Computed values

MACE-MPA-0 (machine-learned potential) predicts that B1 AsIn has a mean atomic volume of 23 Å3/atom. Experiment gives AsIn (F-43m) a volume of 27.79 Å³/atom (diffraction).
MACE-MPA-0 (machine-learned potential) predicts that C54 Si2Ti has a mean atomic volume of 14 Å3/atom. Measurements on it find a volume of 14.14 Å³/atom (diffraction).
PBEsol gives SSe2Sn6Te3 [C2/m] a mean atomic volume of 28 Å3/atom.
LDA gives AlB2N3 [Amm2] (pressurized to 2 GPa) a mean atomic volume of 9 Å3/atom.
PET-OMat-S (machine-learned potential) predicts that Nb3Se6V [P6_322] (uniaxial [1-100] strain of +0.75%) has a mean atomic volume of 21 Å3/atom.
r2SCAN predicts that CaKNbO6W [F-43m] has a mean atomic volume of 12 Å3/atom.
PBEsol predicts that Al2As4InLu [P4/mmm] has a mean atomic volume of 21 Å3/atom.
LDA gives Mg4O8SiSn [P3m1] a mean atomic volume of 11 Å3/atom.
LDA predicts that MoSSe [P-6m2] (uniaxial [1-100] strain of -0.8%) has a mean atomic volume of 18 Å3/atom.
PBEsol gives BaBrI [F-43m] (pressurized to 2 GPa) a mean atomic volume of 39 Å3/atom.
MEAM (force field) gives MnFe2 [Cmmm] (+1% biaxial strain in the (001) plane) a mean atomic volume of 12 Å3/atom.
PET-OMAD-S (machine-learned potential) gives AgH4NaPd [I-4m2] a mean atomic volume of 11 Å3/atom.
RPBE gives GaPSe4 [I-4] a mean atomic volume of 31 Å3/atom.
SevenNet-l3i5+D3(BJ) (machine-learned potential) predicts that GeMg2O6Ti [Cc] has a mean atomic volume of 12 Å3/atom.
PET-OMat-S (machine-learned potential) gives SiSn [R3m] (ε_biax = -0.5% in the (0001) plane) a mean atomic volume of 28 Å3/atom.
PET-MAD-S 1.6 (machine-learned potential) gives PbSnSTe [C2/m] (-1% uniaxial strain along [010]) a mean atomic volume of 30 Å3/atom.
PBE predicts that Cu2MgO4Si [P-3m1] (pressurized to 4 GPa) has a mean atomic volume of 11 Å3/atom.
PBE gives Ag3Mg [Cmmm] a mean atomic volume of 18 Å3/atom. When Ag3Mg (Pm-3m) is measured, the volume is 17.34 Å³/atom (diffraction).
SevenNet-0 (machine-learned potential) predicts that HfO8Si2Zr [P-4m2] has a mean atomic volume of 10 Å3/atom.
PBEsol predicts that NbO8SiZr2 [P-4m2] has a mean atomic volume of 10 Å3/atom.
SevenNet-l3i5 (machine-learned potential) gives LaLuO2S [P3m1] (-1.5% biaxial strain in the (0001) plane) a mean atomic volume of 21 Å3/atom.
MACE-MPA-0 (machine-learned potential) gives AgAu6In2Pd [P3m1] a mean atomic volume of 21 Å3/atom.
GFN1-xTB (tight binding) predicts that Ge4Si [C2/m] has a mean atomic volume of 24 Å3/atom.
PBEsol predicts that AsGaInSb [I2_12_12_1] has a mean atomic volume of 28 Å3/atom.